First-principles data

In2Ga4PAs5 (space group Pmm2) (-1.2% uniaxial strain along [001]) was studied in evGW0@PBEsol, where its computed energy gap equals 1.00 eV.

Ga4NPAs2 (space group No. 111) was studied in r²SCAN, where its computed energy gap equals 0.00 eV.

PtLaAl (space group No. 129) was studied in r²SCAN, where its computed energy gap equals 0.00 eV.

Hf3SSe5 (space group No. 156) (pressurized to 2 GPa) was studied in DD-RSH-CAM, where its computed energy gap equals 0.98 eV.

Experiment gives unstrained BN (hexagonal, P63/mmc) a band gap of 5.9 eV (direct). w-boron nitride (space group No. 186) (uniaxial strain ε = -4.5% along [11-20]) was studied in DD-r²SCANH, where its computed energy gap equals 6.92 eV.

Within HSEsol, AgKTe (space group No. 194) is found to have a computed energy gap of 1.31 eV.

Within TASK, TlSbF4 (space group No. 5) (-1% equibiaxial strain in (001)) is found to have a computed energy gap of 5.96 eV.

When unstrained ScNbO4 (monoclinic wolframite-type, P2/c) is measured, the band gap is 4.8 eV (powder, UV-vis diffuse reflectance). scandium orthoniobate (space group No. 30) (at the lattice parameters of AlNbO4) was studied in r²SCAN+D3(BJ)-ATM, where its computed energy gap equals 3.62 eV.

Within HSE, Ta2ZrGe2Si4 (space group No. 21) is found to have a computed energy gap of 0.00 eV.

Experiment gives IrNb3 (Pm-3n) a band gap of 0 eV (A15, a metal, no gap). IrNb3 (space group No. 223) was studied in vdW-DF2, where its computed energy gap equals 0.00 eV.

Within HISS, In3Cu6Nb2Ta (space group No. 65) is found to have a computed energy gap of 0.00 eV.

Zn3ZrSc2 (space group No. 123) was studied in r²SCAN+SOC, where its computed energy gap equals 0.00 eV.

Within GGA-PBEsol, RuW2Nb2Ta (space group No. 65) is found to have a computed energy gap of 0.00 eV.

Within HSE, In2Se5 (space group I4/m) is found to have a computed energy gap of 2.01 eV.

ZnPd3 (space group No. 221) (+1.5% equibiaxial strain in (001)) was studied in GGA-PBEsol, where its computed energy gap equals 0.00 eV.

Within r²SCAN, SnHgAgCuSe2Te2 (space group No. 5) (-0.8% equibiaxial strain in (010)) is found to have a computed energy gap of 0.00 eV.

TaCrSrBaO6 (space group No. 216) was studied in mTASK (remark: not the ground state), where its computed energy gap equals 2.39 eV.

Within HISS, NiRhRuTa (space group No. 47) is found to have a computed energy gap of 0.00 eV.

Within r²SCAN+rVV10, Mo3SSe3Te2 (space group No. 156) (at the lattice parameters of Zr3SSe3Te2) is found to have a computed energy gap of 0.00 eV.

GaAlBaSe4 (space group No. 40) (uniaxial strain ε = +3% along [001]) was studied in GLLB-SC, where its computed energy gap equals 4.06 eV.

Within HSE, Ga2B4As3Sb3 (space group No. 156) (under biaxial strain of +2% in the (0001) plane, other dimensions fixed) is found to have a computed energy gap of 0.71 eV.

Within vdW-DF-cx+U+SOC, ZrSc2CaO6 (space group No. 148) is found to have a computed energy gap of 4.20 eV.

ZnZr2Mg2 (space group No. 139) was studied in GGA-PBEsol, where its computed energy gap equals 0.00 eV.

Within GW (G0W0@r²SCAN), MgCdZn2Te4 (space group P-42m) is found to have a computed energy gap of 2.45 eV.

Within GGA-PBEsol, MnTi2B6 (space group No. 166) is found to have a computed energy gap of 0.00 eV.

tetragonal CHN (pressurized to 6 GPa) was studied in HSE06+D3, where its computed energy gap equals 7.31 eV.

In experiments on CuGaTe2 (I-42d), the band gap is 1.24 eV (300 K, p-type). Within HSE, chalcopyrite copper gallium ditelluride (uniaxial strain ε = +3% along [110]) is found to have a computed energy gap of 1.25 eV.

Within HSE12, SnSi3 (space group No. 115) (pressurized to 0.5 GPa) is found to have a computed energy gap of 0.94 eV.

Within r²SCAN, CaAuCsTe2 (space group No. 67) is found to have a computed energy gap of 2.08 eV.

Within rMS-RPBEl, AgMgAs (space group No. 129) is found to have a computed energy gap of 0.00 eV.

Within DFT-LDA, Zr2S (space group P63/mmc) (+1.5% uniaxial strain along [0001], other dimensions held) is found to have a computed energy gap of 0.00 eV.

SrAu2Al (space group R-3m) (on the lattice of SrPt2Al) was studied in r²SCAN, where its computed energy gap equals 0.00 eV.